DFT results

Q: What does HSEsol give for the (100) surface of Ag2CuInS4 in I-4 (11.2 Å film)?
A: The computed band gap is 0.0 eV.

Task: estimate the HSE06 hybrid DFT result for Ga substituting for Ge (6-fold site) in CuMn2Ge2 in P2/c (1 in 12) (remark: doubtful: it includes the strain energy of another functional's geometry).
Answer: substitution energy -0.1 eV

Task: estimate the r2SCAN meta-GGA result for TiTa2Ge6 in C222.
Answer: lattice constant a 4.935 Å, lattice constant b 8.573 Å, lattice constant c 6.767 Å, density 9.808 g/cm³, mean distance to the nearest neighbour 2.657 Å and mean distance from Ge to its 10 nearest neighbours 2.779 Å

Task: estimate the r2SCAN meta-GGA result for Cu2InSn in Pmmn.
Answer: computed band gap 0.0 eV

Task: estimate the TM result for alpha-germanium telluride in R3m.
Answer: computed widest gap near the Fermi level 0.501 eV and computed gap between filled and empty levels 0.501 eV
In experiments on it, the band gap is 0.6 eV (distorted rock salt).

Q: What does r2SCAN meta-GGA give for tantalum substituting for aluminum (TaAl) in Pt2CuAl in P4/mmm (1 in every 8 substituted)?
A: The density of states within about 0.4 eV of the Fermi level is 0.231 states/eV per atom.

Task: estimate the AM05 result for Ru2Te3 in R-3 (remark: doubtful: it includes the strain energy of another functional's geometry).
Answer: formation energy -0.1 eV/atom

Task: estimate the r2SCAN meta-GGA result for neutral interstitial lithium (Li_{i}) in LiF (lithium fluoride) in Fm-3m (32 atoms per supercell).
Answer: net spin moment of the cell 1 μB and largest spin moment on one atom 0.038 μB

Q: What does r2SCAN meta-GGA give for the (11-20) surface of ScZr2Rh4Zn in R-3m (9.0 Å film)?
A: The surface energy is 1.7 J/m2.

Task: estimate the DFT (PBEsol) result for a neutral S vacancy (site 4 of 7) in CdZn7S7Se in Pm (32-atom cell).
Answer: computed widest gap near the Fermi level 1.389 eV and computed gap between filled and empty levels 1.389 eV

Q: What does HSE06 hybrid DFT give for the (0001) face of Nb5Mo4 in P-3m1 (slab thickness = 8.3 Å)?
A: The density of states within about 0.2 eV of the Fermi level is 0.657 states/eV per atom.

Q: What does DFT (PBEsol) give for a neutral vacant cesium site (VCs) (next to 2 Br, 3 Cl and 1 H) in Cs4HCl2Br in P2/m (32-atom host supercell, chemical potentials taken from the elemental phases)?
A: The formation energy is 3.2 eV.

Q: What does r2SCAN meta-GGA give for In3Ga2AlP4Sb2 in Cm?
A: The energy of mixing from In5AlP4Sb2 and Ga5AlP4Sb2 in the Cm structure is 25.41 meV/atom.

Q: What does PBEsol+SOC give for a (10-10)-oriented film of BaSr (thickness: approx. 11 Å)?
A: The work function is 2.5 eV.

Q: What does MS1 give for a 2D form of UNI in P4/nmm (1-layer slab) (remark: doubtful: it includes the strain energy of another functional's geometry)?
A: The formation energy is -1.2 eV/atom.

Task: estimate the MACE-MPA-0 (machine-learned potential) result for Ti4CoAg in P4/mmm.
Answer: elastic constant C44 73.13 GPa, Poisson's ratio (Hill average) 0.335, longitudinal speed of sound in a polycrystal 5.825 km/s, transverse speed of sound in a polycrystal 2.900 km/s and elastic Debye temperature 385.8 K